Computed values

DFT (PBEsol) run on rock salt zirconium nitride (space group Fm3̄m) finished: mean density of states in a window of roughly ±0.2 eV centred on EF = 0.323 states/eV per atom, average Fermi velocity = 10.44 10⁵ m/s, GH = 159.2 GPa, E_Hill = 399.1 GPa, elastic modulus C11 = 584.0 GPa, elastic modulus C12 = 113.1 GPa [experiment: shear modulus 159 GPa (NaCl type), Young's modulus 510 GPa (fcc), C11 471 GPa (rock salt), C12 88 GPa (295 K, neutron scattering)]
PET-OMAD-S (machine-learned potential) run on ordered Sn₀.₃₇₅Ge₀.₆₂₅ (space group Cm) finished: heat of formation = 0.07 eV/atom
DFT (PBEsol) run on rock salt tantalum carbide (space group Fm3̄m) finished: mass density = 14.63 g/cc, mean nearest-neighbor separation = 2.221 Å, lattice constant a = 4.442 Å, mean bond length between the Ta site and its 6 nearest neighbours = 2.221 Å [experiment: density 14.5 g/cm³ (cubic, 293 K), a = 4.446 Å (NaCl type (B1))]
DFT (PBE) run on ScGaO₃ (space group R3̄) finished: calculated Eg^dir = 4.285 eV